{"compound": "galena (PbS)", "space_group": "Fm-3m, cubic", "observed": "band gap = 0.42 eV (NaCl type, 300 K, direct)", "method": "PBE", "theoretical E_gap [eV]": 0.5}
{"compound": "MgZn2O3", "space_group": "P3m1", "observed": "MgZn2O3 (alloy, P63mc): band gap = 3.99 eV (film, optical transmission)", "method": "HSE06@PBE", "theoretical E_gap [eV]": 3.2}
{"compound": "ordered Zr0.25Hf0.75O2", "space_group": "Cmmm, orthorhombic", "system": "same cell size and shape as ZrTi3O8", "method": "B3LYP", "theoretical E_gap [eV]": 6.1}
{"compound": "Ge2Sb2Te5", "space_group": "Cm", "system": "+1.2% uniaxial strain along [001]", "observed": "Ge2Sb2Te5 (hexagonal): optical gap = 0.5 eV (degenerate p-type, Burstein-Moss shifted)", "method": "HSE06", "remark": "doubtful: the gap is so narrow that the bands may be crossed or inverted", "theoretical E_gap [eV]": 0.0}
{"compound": "B2Al4PAs5", "space_group": "Cm, monoclinic", "method": "PBEsol", "theoretical E_gap [eV]": 0.2}
{"compound": "CdZn3S2Se2", "space_group": "P3m1, trigonal", "system": "-3.6% (0001) biaxial strain", "method": "GW (G₀W₀@PBE)", "theoretical E_gap [eV]": 1.3}
{"compound": "calcium magnesium fluoride Ca3MgF8", "space_group": "Cmmm, orthorhombic", "system": "under biaxial strain of -3% in the (010) plane, other dimensions fixed", "method": "PBE", "theoretical E_gap [eV]": 6.8}
{"compound": "HfCo2NiSi4", "space_group": "Pm", "method": "r2SCAN", "theoretical E_gap [eV]": 0.0}
{"compound": "HfZrF8", "space_group": "P2", "method": "GLLB-SC", "theoretical E_gap [eV]": 10.2}
{"compound": "double perovskite Ba2YNbO6", "system": "-2% (111) biaxial strain", "observed": "unstrained Ba2YNbO6 (Fm-3m): band gap = 3.8 eV (powder, diffuse reflectance)", "method": "HSE06@PBE", "theoretical E_gap [eV]": 4.8}
{"compound": "Ge6SSe3Te2", "space_group": "Cm, monoclinic", "method": "PBE", "theoretical E_gap [eV]": 0.3}
{"compound": "Ag-Co compound AgCo", "space_group": "P3m1, trigonal", "method": "vdW-DF-cx", "theoretical E_gap [eV]": 0.0}
{"compound": "SbGa3Al2N6", "space_group": "P3m1, trigonal", "method": "HSE06+D3(BJ)-ATM", "theoretical E_gap [eV]": 0.0}
{"compound": "In3Al2BN6", "space_group": "P31m, trigonal", "system": "uniaxially strained by -0.5% along [0001]", "method": "PBE0@PBE", "theoretical E_gap [eV]": 2.5}
{"compound": "Si8Ge7C", "space_group": "F-43m, cubic", "method": "GFN1-xTB (tight binding)", "theoretical E_gap [eV]": 0.0}
{"compound": "B2 PdMn", "space_group": "Pm-3m", "system": "+3% biaxial strain in the (110) plane, other dimensions held", "observed": "unstrained PdMn (P4/mmm): band gap = 0 eV (metallic, no gap)", "method": "PBEsol", "theoretical E_gap [eV]": 0.0}
{"compound": "Hg2ClI", "space_group": "I4mm", "method": "PBEsol+D3", "theoretical E_gap [eV]": 1.7}
{"compound": "scandium tantalum oxide ScTaO4", "space_group": "P21, monoclinic", "system": "same cell size and shape as YTaO4", "method": "mBJ", "theoretical E_gap [eV]": 4.5}
{"compound": "TaOBrI", "system": "2D slab", "method": "HSE06", "theoretical E_gap [eV]": 1.9}
{"compound": "gallium tantalum oxide GaTaO4", "space_group": "Cmc21, orthorhombic", "system": "+2% (010) biaxial strain", "observed": "unstrained GaTaO4 (P2/c): band gap = 4.61 eV (powder, diffuse reflectance)", "method": "HSE06@PBE", "theoretical E_gap [eV]": 4.0}
{"compound": "BaSrPbSnO6", "space_group": "I-4", "method": "HSE06@PBE", "theoretical E_gap [eV]": 1.3}
{"compound": "Ag-Pb compound Ag2Pb3", "space_group": "P-3m1, trigonal", "method": "PBE+D3(BJ)", "theoretical E_gap [eV]": 0.0}
{"compound": "ordered Mg0.375Zn0.625O", "space_group": "Pm, monoclinic", "system": "uniaxially strained by -1% along [001]", "method": "HSE06@PBE", "theoretical E_gap [eV]": 3.4}
{"compound": "CuSiN2", "space_group": "I-42d, tetragonal", "system": "P = 2.5 GPa", "method": "LDA", "theoretical E_gap [eV]": 0.0}